Computed values

crystal  symmetry  expt.  method  result
CsAsF6  R-3, No. 148  a = 7.723 Å (single crystal, single-crystal X-ray diffraction)  DFT-r2SCAN  density 3.937 g/cm³; mean distance to the nearest neighbour 1.915 Å; lattice constant a 7.708 Å; lattice constant c 7.914 Å; mean distance from the Cs site to its 12 nearest neighbours 3.198 Å
ZnAl2O4  I4/mmm  -  DFT-PBEsol  density of states within about 0.2 eV of the Fermi level 0.089 states/eV per atom